Simulation summary

Within vdW-DF2, AlBNa$_{2}$O$_{4}$ (space group I$\bar{4}$) is found to have a formation enthalpy of -2.69 eV/atom. Within r²SCAN, Ag$_{3}$Al$_{4}$Mg$_{2}$Pd (space group P1) (+2.4% uniaxial deformation along [100]) is found to have a DOS near E$_{F}$ (about ±0.2 eV) of 0.273 states/eV per atom, a strain energy per atom of 3.030 meV atom⁻¹ and a uniaxial stress (tension positive) of 2.051 GPa. C$_{5}$H$_{12}$Cl$_{2}$N$_{4}$OZn (space group P$\bar{1}$) (3 GPa) was studied in r2SCAN+D3(BJ) (remark: without LO-TO splitting), where its highest Γ-point phonon frequency equals 3558 cm⁻¹. When CdS (phase not stated) at ambient pressure is measured, the density is 4.82 g/cm³ (single crystal, hexagonal, class 6mm). Within HSE06, CdS (space group R3m) (3 GPa) is found to have a lattice parameter a of 4.104 Å, a lattice parameter c of 30.06 Å, a crystal density of 4.925 g/cm^3, a mean nearest-neighbour (NN) spacing of 2.510 Å, a distance from sulfur to the closest atom in its first coordination shell of 2.509 Å and a maximum distance from S to its first-shell neighbors of 2.514 Å. Within r²SCAN, Ca2Ni2Cu (space group Immm) is found to have a DOS near E$_{F}$ (about ±0.2 eV) of 0.477 states/eV per atom, a VRH shear modulus G of 32.47 GPa, a Young's modulus (Voigt–Reuss–Hill average) of 84.26 GPa, a ν$_{H}$ of 0.297, a speed of sound (longitudinal, polycrystalline) of 4.865 km/s and a speed of sound (shear waves, polycrystal) of 2.612 km/s. cubic perovskite NaNbO$_{3}$ (4 GPa) was studied in PBEsol (remark: without LO-TO splitting), where its highest Γ-point phonon frequency equals 565 cm⁻¹. Ge$_{4}$Pd$_{2}$Pt (space group R$\bar{3}$m) was studied in MACE-MPA-0 (machine-learned potential), where its elastic stiffness coefficient c$_{44}$ equals 27.31 GPa, its ν$_{H}$ equals 0.413, its speed of sound (longitudinal, polycrystalline) equals 3.704 km/s, its speed of sound (shear waves, polycrystal) equals 1.423 km/s and its elastic Debye temperature θ$_{D}$ equals 183.7 K. When N4Si3 (Fd-3m) is measured, the band gap is 5.05 eV. Within DD-RSH-CAM, gamma-N$_{4}$Si$_{3}$ (space group Fd$\bar{3}$m) is found to have a calculated minimum direct band gap of 5.506 eV and a median optical transition energy of 12.62 eV. Within PET-OMat-S (machine-learned potential), MgAg2SiTe3S (space group P1) (remark: without LO-TO splitting) is found to have a highest Γ-point phonon frequency of 429 cm⁻¹. MoTe$_{8}$Ti$_{2}$Zr (space group P2/m) was studied in PBEsol+DMFT, where its calculated band gap equals 0.00 eV. GeI$_{3}$ (space group R$\bar{3}$) was studied in rev-vdW-DF2, where its calculated minimum direct band gap equals 1.622 eV. AgMgZr (space group P4/nmm) was studied in mTASK, where its calculated band gap equals 0.00 eV. Within PET-MAD-S 1.6 (machine-learned potential), AsCd$_{2}$PRb$_{2}$ (space group P3m1) is found to have a VRH shear modulus G of 12.03 GPa, a Young's modulus (Voigt–Reuss–Hill average) of 31.42 GPa, an elastic stiffness coefficient c$_{11}$ of 69.06 GPa, an elastic stiffness coefficient c$_{12}$ of 22.41 GPa, an elastic stiffness coefficient c$_{13}$ of 6.89 GPa and an elastic stiffness coefficient c$_{33}$ of 43.80 GPa. LiFeBr2I2 (space group C2) was studied in HSE06, where its crystal density equals 3.343 g/cm^3, its mean nearest-neighbour (NN) spacing equals 2.455 Å, its lattice parameter a equals 9.132 Å, its unit-cell edge length b equals 11.21 Å, its lattice parameter c equals 6.394 Å and its angle β between the conventional lattice vectors a and c equals 133.7 °. Mo$_{3}$SSe$_{7}$V (space group Pm) was studied in r2SCAN+D3(BJ), where its V-site bond length averaged over the 6 nearest neighbours equals 2.471 Å. Measurements on NpFe2 (Fd-3m) find a saturation moment per atom of 1.127 μB (polycrystal, magnetization). NpFe2 (space group Fd-3m) was studied in PBEsol, where its total magnetic moment per atom equals 0.31 μB/atom. stannite-type Cu$_{2}$GeS$_{4}$Zn (+2% uniaxial deformation along [001]) was studied in PBEsol, where its hole conductivity effective mass (directional harmonic mean) equals 0.241 mₑ, its median optical transition energy equals 3.989 eV, its strain energy per atom equals 1.342 meV atom⁻¹ and its uniaxial stress (tension positive) equals 1.239 GPa. Within LDA, C$_{5}$H$_{4}$P$_{2}$O$_{3}$Se$_{2}$ (space group P$\bar{1}$) is found to have a calculated band gap of 1.61 eV. Within HSE06, LaLuSi$_{2}$ (space group Amm2) (remark: without LO-TO splitting) is found to have a highest Γ-point phonon frequency of 335 cm⁻¹. OZr$_{3}$ (space group R$\bar{3}$c) (+0.75% uniaxial deformation along [11$\bar{2}$0]) was studied in SCAN+rVV10, where its DOS near E$_{F}$ (about ±0.2 eV) equals 0.394 states/eV per atom. Nb2Al (space group I4/mmm) (on the lattice of Nb2In) was studied in r²SCAN, where its elastic Debye temperature θ$_{D}$ equals 349.7 K. Within PBEsol, CrCo4Ga3 (space group P4/mmm) (at 16 GPa) is found to have a ΔV/V of -6.342 %. Within vdW-DF2, VFe5S8 (space group Pm) (-1.6% biaxial strain in the (001) plane) is found to have a DOS near E$_{F}$ (about ±0.4 eV) of 0.740 states/eV per atom. Within PBEsol, Ag$_{2}$Co$_{3}$Cu$_{2}$ (space group Cm) (5 GPa) is found to have an average volume per atom of 12.2 Å³/atom. Au$_{2}$Mo (space group Cmcm) was studied in revTPSS (remark: doubtful: it includes the strain energy of another functional's geometry), where its formation enthalpy equals 0.27 eV/atom. Within PBEsol, S$_{2}$Sn (space group Fd$\bar{3}$m) (1 GPa) is found to have a hole conductivity effective mass (directional harmonic mean) of 0.761 mₑ. FeIrSi$_{2}$Y (space group I$\bar{4}$m2) (biaxial ε$_{∥}$ = -2%, (001) plane) was studied in r2SCAN+rVV10, where its DOS near E$_{F}$ (about ±0.2 eV) equals 0.456 states/eV per atom, its strain energy per atom equals 14.07 meV atom⁻¹ and its avg. in-plane stress (+ = tension) equals -7.209 GPa. Within r2SCAN+D3(BJ), C3H3BrO2 (space group Cmc21) is found to have an electron effective mass of 3.53 mₑ. Within SevenNet-0 (machine-learned potential), HLuOSe (space group P2$_{1}$/m) is found to have a formation enthalpy of -2.01 eV/atom. Within HSE06, CP$_{4}$Si$_{2}$ (space group Aea2) (+1.8% shear deformation between [010] and [100]) is found to have a calculated minimum direct band gap of 1.241 eV, a strain energy per atom of 0.161 meV atom⁻¹ and a shear stress of 0.137 GPa. Within HSE06, Cl$_{2}$Cu$_{5}$PS$_{4}$ (space group Amm2) is found to have a calculated band gap of 2.55 eV. Within PBEsol+SOC, IrSi$_{2}$TiY$_{2}$ (space group P$\bar{4}$m2) is found to have a total magnetic moment per atom of 0.15 μB/atom.